Benchmark for DyAgSb2 (P4/nmm)

Net moment
- calculated, HISS: 1.239 μB/atom
- calculated, r2SCAN meta-GGA: 1.198 μB/atom
- calculated, DFT (PBEsol): 1.169 μB/atom
- calculated, HSE06 hybrid DFT: 1.238 μB/atom
- calculated, PBEsol+SOC: 1.154 μB/atom
- calculated, MS-B86bl: 1.176 μB/atom
- calculated, TASK: 1.213 μB/atom
- expt.: 2.525 μB (saturation moment per atom, in a saturating field, in the basal plane, 2 K, magnetisation)